First-principles data

Crystal, Space group, Case, Functional, Remark, Result, observed
rutile (titanium(IV) oxide), -, -, PBEsol, -, calculated widest gap near the Fermi level 1.830 eV; calculated gap between filled and empty levels 1.830 eV, "band gap = 3.0 eV (rutile, bulk)"
ordered BiSbS1.5Te1.5, -, "Ti(Sb) center (6-fold site) in a sheet, 1-in-4 replacement", r2SCAN, doubtful, net spin moment of the cell 1 μB, -
orthorhombic ordered W0.25Mo0.75S2, "Pmm2, No. 25", "Br(S) center (site 4 of 4), 1-in-16 replacement", r2SCAN+D3(BJ), -, substitution energy 1.58 eV, -
triclinic GST225(100) slab, "P-1, No. 2", 10.2 Å thin film, HSE06, -, electron affinity 4.31 eV, -
rhombohedral ordered In0.5Al0.5N, "R3m, No. 160", -, PBEsol, -, volume 12.9 Å³/atom, -
hexagonal HfZr2NbN4, "P-6m2, No. 187", "C(N) center (next to 3 Nb and 3 Zr), 1-in-16 replacement", PBEsol, -, substitution energy 1.63 eV, -
rhombohedral ordered Ba0.5Sr0.5TiO3, "R3m, No. 160", -, PBEsol, -, volume 12.3 Å³/atom, -
vacancy-ordered double perovskite rubidium hexachloropalladate(IV), -, "(111)-oriented surface, 22.7 Å thin film", HSE06, -, calculated band gap 2.40 eV, -
tetragonal Zr2CN(110) slab, "P4/mmm, No. 123", 4.7 Å thin film, WC, -, density of states within about 0.2 eV of the Fermi level 0.337 states/eV per atom, -
GaAl3PSb3, Pm, -, PBEsol, -, mean electron mass 0.22 m_e, -
Ge2Si, C2/m, "(100) surface, 6.0 Å film, hydrogen-capped", PBE, -, distance between the film's outermost nuclei other than H 3.966 Å; shortest distance between two atoms other than H 2.412 Å, -
rhombohedral ScBi2AlO6, "R3, No. 146", "Sc(Bi)⁰ center (site 2 of 2), 30-atom simulation cell, with respect to the elemental phases", MACE-MPA-0 (machine-learned potential), -, defect formation energy -4.90 eV, -
monoclinic BiSb3Te6, "Cm, No. 8", "O(i)⁰ center, 30-atom simulation cell, with respect to the elemental phases", PBE+D3, -, defect formation energy -0.36 eV, -
hexagonal TiMoN2, "P-6m2, No. 187", -, PBEsol, -, lowest optical phonon at the zone centre (negative if imaginary) 245.9 cm⁻¹, -
B20 nickel monosilicide(001) slab, "P213, No. 198", 4.5 Å thin film, r2SCAN, -, work function 4.80 eV, NiSi (Pnma): work function = 4.82 eV
tetragonal PtNiGeSi, "P4mm, No. 99", -, PBEsol, -, energy of formation -0.40 eV/atom, -
cubic carbon(110) slab, "Fd-3m, No. 227", "d_slab = 11.4 Å, hydrogen termination", HSE06, -, ionization energy 3.68 eV, -
monoclinic ordered Sn0.5Ge0.5O2, "P2/c, No. 13", -, HSE06, -, calculated widest gap near the Fermi level 3.532 eV; calculated gap between filled and empty levels 3.532 eV, -
orthorhombic Al4BSb5(100) slab, "Imm2, No. 44", 8.4 Å thin film, PBEsol, -, surface energy 0.62 J/m2, -
trigonal NbMoSSe3, "P3m1, No. 156", "V(S)⁰ center, simulation box of 24 atoms", PBE+D2, "doubtful: the average over energy may be far from the value at the Fermi level itself, and can even change the other way", density of states within about 0.4 eV of the Fermi level 0.512 states/eV per atom, -
rhombohedral InB3P2Sb2(11-20) slab, "R3m, No. 160", 9.3 Å thin film, optB86b-vdW, -, ionization energy 4.90 eV, -
rhombohedral RuIr(11-20) slab, "R-3m, No. 166", 4.0 Å thin film, PET-MAD-S 1.6 (machine-learned potential), -, surface energy 3.06 J/m2, -
Cu2SnS3, Cc, "(010) surface, 16.9 Å film", LDA, -, mean distance to the nearest neighbour 2.255 Å; distance between the film's outermost nuclei 15.37 Å; shortest distance between two atoms 2.165 Å, -
monoclinic ordered Hf0.5Ti0.5O2, "C2, No. 5", -, HSE06, -, calculated band gap 4.08 eV, "Hf0.5Ti0.5O2 (orthorhombic, Pbcn): optical gap = 3.42 eV (film, as deposited, indirect allowed transition, XPS Hf:Ti 0.48:0.52, optical absorption)"
tetragonal strontium hafnium oxide, -, -, PBE, -, highest zone-centre vibration of the computed cell 802.9 cm⁻¹, -
trigonal ordered MoS1.25Se0.75, "P3m1, No. 156", "As(Se) center (site 3 of 3), 1-in-9 replacement", PBE+D3(BJ), -, lattice constant a 3.201 Å; lattice constant c 24.34 Å; mean distance from the doped site to its 3 nearest neighbours 2.541 Å; change in volume per atom -0.851 %, -
CdCl2, R-3m, "sheet, 1 layer", rVV10, -, calculated smallest direct gap 3.691 eV, "bulk CdCl2 (R-3m): band gap = 6.4 eV (single crystal, near-normal-incidence reflectance)"
trigonal YAlInN3(11-20) slab, "P3m1, No. 156", 4.8 Å thin film, PET-OMAD-S (machine-learned potential), -, surface energy 1.99 J/m2, -
laurionite-type HPbOBr(100) slab, -, 7.3 Å thin film, PBEsol, -, calculated smallest direct gap 3.187 eV, -
orthorhombic ordered AlP0.4As0.4Sb0.2, "Imm2, No. 44", -, PET-OMat-S (machine-learned potential), -, volume 23.6 Å³/atom, -
vaesite (nickel disulphide), -, -, LDA, -, density of states within about 0.4 eV of the Fermi level 0.701 states/eV per atom, -
triclinic ordered CdSe0.875Te0.125, "P1, No. 1", -, PBE, -, lattice constant a 4.429 Å; lattice constant b 7.656 Å; lattice constant c 15.10 Å, -